First-principles data

Os4Ni5 (I4/mmm, tetragonal) by r2SCAN meta-GGA -> volume 12.2 Å³ per atom
Rb2MnCl6 (Fm-3m, cubic), spin-parallel state by DFT-LDA -> volume 23.4 Å³ per atom [measured: Rb2MnCl6 (Fm-3m): volume = 26.45 Å³/atom (diffraction)]
CaLaCo2Si4 (Amm2, orthorhombic) by r2SCAN+rVV10 -> volume 17.2 Å³ per atom
K2MnCl4Br2 (I4/mmm), -1.2% uniaxial strain along [001] by DFT (PBEsol) -> volume 26.0 Å³ per atom
Sn3Ge2Si (P3m1, trigonal) by r2SCAN meta-GGA -> volume 28.4 Å³ per atom
Cs2InBiI6 (Fm-3m, cubic), (111) biaxial strain, ε = +1.5% by HSE06 hybrid DFT -> volume 51.2 Å³ per atom
CdBiAsO5 (P-1, triclinic), (001) biaxial strain, ε = +1.5% by DFT (PBEsol) -> volume 14.8 Å³ per atom
CsSnBiBr6 (P312, trigonal) by PET-OMAD-S+D3(BJ) (machine-learned potential) (remark: doubtful: it relaxed to a cell whose proportions differ from the given one's by over 8%) -> volume 38.5 Å³ per atom
GaSBr (Amm2) by rev-vdW-DF2 -> volume 28.3 Å³ per atom
FeBi2O6 (Pnnm, orthorhombic), at p = 20 GPa by PET-OMat-S (machine-learned potential) -> volume 11.8 Å³ per atom
MoP (molybdenum phosphide) (P-6m2, hexagonal) by r2SCAN meta-GGA -> volume 14.4 Å³ per atom [measured: volume = 14.35 Å³/atom (diffraction)]
As2O3 (diarsenic trioxide) (R3m, rhombohedral), [1-100] axis strained uniaxially by -2% by r2SCAN+D3(BJ) -> volume 17.9 Å³ per atom [measured: unstrained As2O3 (P21/c): volume = 15.41 Å³/atom (diffraction)]
Mo5C3 (I4/mcm), at 4 GPa by PET-OMat-S (machine-learned potential) -> volume 11.4 Å³ per atom
CaPdO3 (P63/mmc, hexagonal), at p = 8 GPa by HSE06 hybrid DFT -> volume 11.8 Å³ per atom
Cu12Ga3Ge (Fmm2, orthorhombic), (100) biaxial strain, ε = -0.5% by MACE-MPA-0 (machine-learned potential) -> volume 12.6 Å³ per atom
InAlSbAs (R3m) by PBEsol+D3(BJ) -> volume 27.8 Å³ per atom
Mg3S2Se (Imm2, orthorhombic) by HSE06 hybrid DFT -> volume 23.8 Å³ per atom
BaHfAs2O8 (P-3m1) by r2SCAN meta-GGA -> volume 16.2 Å³ per atom
Au6Al (R-3) by DFT (PBEsol) -> volume 17.1 Å³ per atom
PbSnMgSe3 (P21/m) by HSE06 hybrid DFT -> volume 30.1 Å³ per atom
Y3C2 (R-3m, rhombohedral), at p = 5 GPa by PET-MAD-S 1.6 (machine-learned potential) -> volume 19.5 Å³ per atom
Fe8GaN4 (I4/m, tetragonal) by r2SCAN meta-GGA -> volume 9.8 Å³ per atom
KGaSiS4 (C2, monoclinic) by DFT (PBEsol) -> volume 25.4 Å³ per atom
CeCuPb (P63/mmc) by HSE06 hybrid DFT -> volume 25.3 Å³ per atom